DFT results

Experimentally, ZnIn2S4 (hexagonal, P63mc) has a band gap of 2.4 eV (powder, UV-vis diffuse reflectance). We ran PBEsol+D3(BJ) on hexagonal ZnIn2S4 (#164) and found that its calculated smallest direct gap is 0.310 eV.
Experimentally, unstrained SnO2 (P42/mnm) has a band gap of 3.6 eV (bulk). When SnO2 (Fd-3m) (-2.4% uniaxial strain along [110]) is calculated with DD-r²SCANH, the calculated smallest direct gap is 5.109 eV.
We ran HSE06 on RbInBiH (#156) (in the CsInBiH lattice) and found that its calculated smallest direct gap is 0.341 eV.
When TlGeBiI6 (#149) (in the CsGeBiI6 lattice) is calculated with B1WC, the calculated smallest direct gap is 2.869 eV.
We ran HSE06 on Na2CdGeSe3Te (#8) and found that its calculated smallest direct gap is 1.712 eV.
When CuAg3Si2Se6 (P1) (at 4 GPa) is calculated with PBEsol, the calculated smallest direct gap is 0.355 eV.
In experiments on unstrained PbS (rocksalt, Fm-3m), the smallest direct gap is 0.41 eV (300 K, direct). When PbS (#186) (in the PbSe lattice) is calculated with LC-ωPBE, the calculated smallest direct gap is 4.869 eV.
When NaP3O8 (C2/m) (-1% uniaxial strain along [001]) is calculated with DSH, the calculated smallest direct gap is 9.640 eV.
When C2Cl4N3P (Cmcm) (at 8 GPa) is calculated with GW (G0W0@HSE06), the calculated smallest direct gap is 5.641 eV.
We ran HSE06+D3(BJ) on AgC4N3 (#46) (under biaxial strain of +1.6% in the (010) plane, other dimensions fixed) and found that its calculated smallest direct gap is 4.835 eV.
When K2Li2HfS4 (#12) (+2.25% [010]/[001] shear strain) is calculated with r2SCAN, the calculated smallest direct gap is 1.850 eV.
When rorisite (CaFCl) ((001) plane strained biaxially by -1.2%) is calculated with DD-r²SCANH, the calculated smallest direct gap is 9.309 eV.
When CaSrTi2O6 (#121) (pressurized to 4 GPa) is calculated with evGW0@r²SCAN, the calculated smallest direct gap is 4.298 eV.
We ran r2SCAN on Ga4B3As7 (#160) and found that its calculated smallest direct gap is 0.447 eV.
We ran HSE12s on Cs2CdPH (#11) and found that its calculated smallest direct gap is 2.252 eV and its median energy of the optical transitions is 4.565 eV.
When Mg7ZnO8 (#166) is calculated with HSE06, the calculated smallest direct gap is 5.419 eV.
When CuAgSb2O4 (#1) is calculated with B1WC, the calculated smallest direct gap is 2.573 eV.
We ran r²SCAN+D3(BJ) on C10H12N2 (#9) (pressurized to 2 GPa) and found that its calculated smallest direct gap is 3.011 eV.
In the lab, GeS (Pnma) shows a smallest direct gap of 1.7 eV (single crystal, 20 K, photoreflectance). We ran HSE06 on orthorhombic GeS (#62) and found that its calculated smallest direct gap is 1.726 eV.
We ran HSE06+D3(BJ) on Hf3Se4Te2 (#12) (pressurized to 0.5 GPa) and found that its calculated smallest direct gap is 0.771 eV.
We ran SCAN0 on Ga5AlN2As4 (#156) (remark: doubtful: the k-mesh, or the interpolation on it, may be too coarse) and found that its calculated smallest direct gap is 0.471 eV.
We ran HSE12 on Bi2Si3Se9 (#176) and found that its calculated smallest direct gap is 2.475 eV.
When TeAsI (P3m1) is calculated with LDA, the calculated smallest direct gap is 1.124 eV.
When Lu6UO12 (#148) is calculated with r2SCAN, the calculated smallest direct gap is 1.863 eV.
When CaPb3Ge2O8 (#5) (under uniaxial strain of +0.5% in the [010] direction) is calculated with HSE06, the calculated smallest direct gap is 4.093 eV, the hole mass (harmonic mean over directions) is 1.468 m_e, the energy relative to the unstrained cell is 0.110 meV/atom and the uniaxial stress, positive in tension is 0.458 GPa.
When Cu6SnMoS8 (#216) (+1.8% [110]/[001] shear strain) is calculated with HSE06, the calculated smallest direct gap is 1.815 eV, the hole mass (harmonic mean over directions) is 0.625 m_e, the energy relative to the unstrained cell is 0.608 meV/atom and the shear stress is 0.537 GPa.
We ran HSE06 on SrHOBr (#186) and found that its calculated smallest direct gap is 5.777 eV and its hole mass (harmonic mean over directions) is 1.338 m_e.
When BaSn2Te3 (P-3m1) is calculated with PBEsol, the calculated smallest direct gap is 0.532 eV.
We ran HSE06+D3 on C6H16Ga2Cl4N2 (#2) and found that its calculated smallest direct gap is 6.427 eV.
When Ca2BiInS5 (Cmc21) (at 4 GPa) is calculated with HSE06, the calculated smallest direct gap is 2.796 eV.
We ran PBEsol on CaBi2O6 (P-31m) (+1% biaxial strain in the (10-10) plane) (remark: doubtful: two programs disagree under PBEsol) and found that its calculated smallest direct gap is 1.299 eV.
Experimentally, NaLiZnS2 (alloy, P-3m1) has a band gap of 3.41 eV (UV-Vis transmission). We ran WC on NaLiZnS2 (P3m1) and found that its calculated smallest direct gap is 1.729 eV.